| compound | space group | case | method | remark | result | lab value |
|---|---|---|---|---|---|---|
| ordered W<sub>0.5</sub>Mo<sub>0.5</sub>S<sub>0.75</sub>Se<sub>1.25</sub> | P3m1 | - | PBE+D3(BJ) | - | lattice parameter a 3.228 Å; cell parameter along the c axis 25.05 Å; ρ 7.717 g/cm³; ⟨d<sub>NN</sub>⟩ 2.478 Å | - |
| orthorhombic perovskite rubidium niobate | - | - | LDA | - | ΔE<sub>f</sub> -2.94 eV atom⁻¹ | - |
| silver | Fm-3m | - | PBEsol | - | elastic stiffness coefficient c<sub>44</sub> 53.90 GPa; ν<sub>H</sub> 0.364; v<sub>L</sub> (polycrystal) 3.932 km s⁻¹; S-wave velocity of the polycrystalline material 1.816 km s⁻¹; Debye temperature Θ<sub>D</sub> from the average sound velocity 238.3 K | C44 46.1 GPa (A1, single crystal, 298 K, adiabatic), Poisson's ratio 0.37 (polycrystal, 295 K), longitudinal speed of sound 3.7 km/s (isotropic material), transverse speed of sound 1610 m/s (298 K), Debye temperature 225 K (bulk) |
| CaSrNb2O6 | P4/mmm | - | MACE-MPA-0 (machine-learned potential) | without LO-TO splitting | ω<sub>max</sub>(Γ) 619 cm^-1 | - |
| ordered Mg<sub>0.25</sub>Cd<sub>0.5</sub>Zn<sub>0.25</sub>S | Cm | - | PBE+D3(BJ) | - | calculated electronic band gap 1.72 eV | - |
| PtNiSi<sub>2</sub> | Pmc2<sub>1</sub> | - | LDA | - | lattice parameter a 3.425 Å; length of lattice vector b 5.752 Å; cell parameter along the c axis 5.339 Å; ρ 9.787 g/cm³; ⟨d<sub>NN</sub>⟩ 2.304 Å; minimum first-shell distance around Si 2.280 Å | - |
| ReSSe | P-6m2 | - | PBEsol | doubtful: it includes the strain energy of another functional's geometry | ΔE<sub>f</sub> -0.23 eV atom⁻¹ | - |
| MoSn<sub>3</sub>S<sub>8</sub> | R-3m | - | PBEsol | doubtful: differences from other cells or methods may come from unequal k-meshes, smearings or other settings | electronic density of states near the Fermi level (within about 0.4 eV) 0.436 states/eV per atom; near-E<sub>F</sub> spin polarization 21.78 %; largest on-site spin moment 0.770 μ_B | - |
| LaZn<sub>2</sub> | P6/mmm | under 3 GPa pressure | PBE | - | electronic density of states near the Fermi level (within about 0.2 eV) 0.652 states/eV per atom; average electron speed at the Fermi level 5.037 10⁵ m/s | - |
| ordered In<sub>0.5</sub>Ga<sub>0.5</sub>Se<sub>0.5</sub>Te<sub>0.5</sub> | Fmmm | uniaxial strain ∥ [010]: +1.5%, transverse dimensions constant | PBEsol | - | ⟨d<sub>NN</sub>⟩ 2.700 Å; minimum first-shell distance around Ga 2.448 Å; maximum first-shell bond length around gallium 2.648 Å | - |
| Ta<sub>3</sub>Ti<sub>2</sub>V<sub>2</sub>C<sub>7</sub> | R-3m | under biaxial strain of -0.75% in the (11-20) plane | PBEsol | - | electronic density of states near the Fermi level (within about 0.4 eV) 0.351 states/eV per atom; elastic strain energy 2.354 meV atom⁻¹; average in-plane stress (tensile positive) -5.066 GPa | - |
| Ta2O5 | Cm | - | PBEsol | - | cell volume per atom 12.8 Å³ per atom | Ta2O5 (Pmmm): volume 12.73 Å³/atom (diffraction) |
| Ta<sub>3</sub>V<sub>3</sub>GaGe | R3 | under 10 GPa pressure | PBEsol | - | volume strain ε<sub>V</sub> -4.625 % | - |
| BaSrZrRuO<sub>6</sub> | Pmmm | - | PBE | - | ρ 6.196 g/cm³; ⟨d<sub>NN</sub>⟩ 2.194 Å; lattice parameter a 4.109 Å; length of lattice vector b 5.769 Å; cell parameter along the c axis 5.803 Å; average of the 6 shortest interatomic distances from the Ru site 2.020 Å | - |
| Fe4PtNi3 | C2/m | +2% biaxial strain in the (001) plane, other dimensions held | EAM (force field) | - | elastic strain energy 10.01 meV atom⁻¹; average in-plane stress (tensile positive) 6.524 GPa | - |
| HfWCo | Fmmm | under biaxial strain of -0.75% in the (100) plane | PBEsol | - | calculated electronic band gap 0.00 eV | - |
| rubidium graphite | P6/mmm | under biaxial strain of -2% in the (0001) plane | PBEsol | - | electronic density of states near the Fermi level (within about 0.2 eV) 0.231 states/eV per atom; average in-plane stress (tensile positive) -14.58 GPa | - |
| AgCuHgI<sub>4</sub> | P222 | - | GFN1-xTB (tight binding) | doubtful | electron effective mass 0.27 m₀ | - |
| wurtzite indium phosphide | - | under biaxial strain of +1% in the (0001) plane | Vashishta (force field) | without LO-TO splitting | ω<sub>max</sub>(Γ) 354 cm^-1 | unstrained InP (zinc blende, F-43m): highest zone-centre phonon 302 cm⁻¹ (confocal micro-Raman) |
| ordered Ga<sub>0.25</sub>Al<sub>0.75</sub>N | P-43m | - | HSE06@PBE | - | calculated direct band gap 4.638 eV | Ga0.25Al0.75N (alloy, wurtzite, P63mc): band gap 5.25 eV (film, 300 K, deep-UV photoluminescence) |
| arsenic selenide | - | sheet, biaxially strained in plane by +2.4% | LDA | - | IP 5.15 eV | - |
| ordered CuGa<sub>0.5</sub>In<sub>0.5</sub>O<sub>2</sub> | P-3m1 | - | PBEsol | - | elastic stiffness coefficient c<sub>33</sub> 414.4 GPa; elastic stiffness coefficient c<sub>44</sub> 22.54 GPa; ν<sub>H</sub> 0.364; v<sub>L</sub> (polycrystal) 5.672 km s⁻¹; S-wave velocity of the polycrystalline material 2.621 km s⁻¹; Debye temperature Θ<sub>D</sub> from the average sound velocity 380.8 K | - |
| InBAsSb | Pmm2 | - | PBEsol | without LO-TO splitting | ω<sub>max</sub>(Γ) 625 cm^-1 | - |
| sodium lanthanum titanate | I-42m | under biaxial strain of -2.4% in the (100) plane | PBE | - | cell parameter along the c axis 7.686 Å; ρ 5.135 g/cm³; ⟨d<sub>NN</sub>⟩ 2.044 Å; minimum first-shell distance around Ti 1.910 Å; maximum first-shell bond length around titanium 1.973 Å; strain perpendicular to the (100) plane 1.851 % | - |
| TiWC<sub>2</sub> | P4/mmm | - | r2SCAN | - | Debye temperature Θ<sub>D</sub> from the average sound velocity 720.3 K | - |
| VMoN<sub>2</sub> | P-3m1 | - | r2SCAN | - | electronic density of states near the Fermi level (within about 0.2 eV) 0.461 states/eV per atom; average electron speed at the Fermi level 5.067 10⁵ m/s | - |
| ordered BiTe<sub>0.5</sub>Se<sub>0.5</sub> | P3m1 | under biaxial strain of +0.75% in the (0001) plane | GFN1-xTB (tight binding) | - | cell volume per atom 28.7 Å³ per atom | - |
| ordered Mg<sub>0.25</sub>Hg<sub>0.25</sub>Zn<sub>0.5</sub>O | P3m1 | [0001]–[1-100] shear strain: +6.75% | PBEsol+D3(BJ) | - | elastic strain energy 1.683 meV atom⁻¹; shear stress component 1.052 GPa | - |
| Ge<sub>5</sub>Si<sub>9</sub> | C2 | under biaxial strain of -0.8% in the (001) plane | MACE-MPA-0 (machine-learned potential) | - | cell volume per atom 21.1 Å³ per atom | - |
| LiTi<sub>2</sub>O<sub>4</sub> spinel | - | +1.5% (001) biaxial strain, out-of-plane dimension fixed | PBEsol | - | electronic density of states near the Fermi level (within about 0.4 eV) 0.341 states/eV per atom; elastic strain energy 3.972 meV atom⁻¹; average in-plane stress (tensile positive) 4.435 GPa | - |
| B<sub>2</sub>NSb | R3m | - | r2SCAN | - | calculated electronic band gap 0.00 eV | - |
| lanthanum oxyselenide | P-3m1 | - | PBEsol | doubtful | ε(0) 16.0 | - |